Calculated properties

| Crystal | Space group | System | expt. | Method | Remark | Ionization potential [eV] |
|---|---|---|---|---|---|---|
| BiSeI | P21/m | sheet, 1 layer | BiSeI (Pnma): ionisation energy = 6.3 eV (approximate; BiOI contamination observed on sample surface) | r2SCAN+D3(BJ) | - | 6.3 |
| boron monoselenide | Fmm2, no. 42 | 2D form, 1 layer | - | HISS | - | 6.4 |
| Ge₂SSe | Pmc2₁, no. 26 | 2D form, 1 layer | Ge2SSe (alloy, Pnma): ionisation energy = 5.6 eV (XPS) | rev-vdW-DF2 | - | 4.8 |
| Cs₂RbMnO₄(100) | Imm2, no. 44 | 9.4 Å film | - | DFT (PBEsol) | - | 2.7 |
| V₂Cr₂GaSe₈(110) | Imm2, no. 44 | 10.1 Å film | - | HSEsol | doubtful: this k-mesh is coarse for a metal | 6.1 |
| HgPb₂Br₄(001) | C2/m, no. 12 | 7.2 Å film | - | r2SCAN+rVV10 | - | 6.5 |
| MgCdSTe(112̄0) | R3m, no. 160 | 6.5 Å film | - | HISS+SOC | - | 6.1 |
| AuAsO₄(100) | I4̄, no. 82 | 9.0 Å film | - | HSE06 hybrid DFT | - | 9.1 |
| PbSnS₂(010) | C2/m, no. 12 | 16.4 Å film | - | HSE06 hybrid DFT | doubtful: the cells may differ in a second way, such as a distortion that only some of them made, so their differences needn't come from the stated change | 4.6 |
| Rb₂VF₂Br₄(101) | I4/mmm, no. 139 | 11.6 Å film | - | HSE06 hybrid DFT | doubtful: the step to a band edge, which was taken from another method's bands, may not hold here | 6.9 |
| CdZn4S5 | Imm2 | (100) surface, 5.8 Å film | - | HSE06 hybrid DFT | - | 6.6 |
| BaCuSeF(100) | P4/nmm, no. 129 | 6.2 Å film | BaCuSeF (P4/nmm): ionisation energy = 5.17 eV (film, XPS/UPS) | DFT-LDA | - | 3.4 |
| pseudobrookite Sc₂TiO₅(001) | - | 5.0 Å film | - | vdW-DF3-opt1 | - | 5.2 |
| YGaSe₂(112̄0) | R3̄m, no. 166 | 6.0 Å film | - | r2SCAN meta-GGA | - | 4.1 |
| Al₂B₃P₄As(112̄0) | R3m, no. 160 | 3.5 Å film | - | HISS | - | 6.1 |
| hexagonal lanthanum bromide(0001) | - | 15.6 Å film | - | r2SCAN meta-GGA | - | 6.8 |
| strontium orthostannate(110) | Cmce, no. 64 | 13.0 Å film | - | HISS | - | 6.9 |
| Ga2MnWO8 | Cmmm | (100) surface, 9.5 Å film | - | HSE06 hybrid DFT | - | 7.6 |
| sodium hexachloropalladate(IV) | R3̄, no. 148 | 2D form, 3 layers | - | DFT (PBEsol) | - | 7.7 |
| BeZn₂SeTe₂(112̄0) | P3m1, no. 156 | 4.1 Å film | - | r2SCAN meta-GGA | - | 5.9 |
| Ca3CrN3 | Cmcm | (001) surface, 12.5 Å film | - | r2SCAN meta-GGA | - | 3.1 |
| Pb₂Sn₂SeTe₃(010) | C2/m, no. 12 | 8.9 Å film | - | r2SCAN+rVV10 | - | 4.6 |
| Al₂NP(112̄0) | R3m, no. 160 | 8.7 Å film | - | DFT-LDA | - | 5.2 |
| Ba₂PdSe(112̄0) | R3̄m, no. 166 | 9.1 Å film | - | r2SCAN meta-GGA | - | 3.3 |